First-principles data

formula & space group & functional & result & expt. \\
\hline
monoclinic YInGeS$_4$ & P2$_1$ & DFT-r2SCAN & computed maximum bandgap in the neighbourhood of the Fermi energy 1.807 eV; computed energy gap between occupied and unoccupied states 1.807 eV & - \\
tetragonal Au$_3$Cu & I4/mmm & DFT-PBEsol & volume 15.7 A^3/atom & Au3Cu (Pm-3m): volume 15.76 Å³/atom (diffraction) \\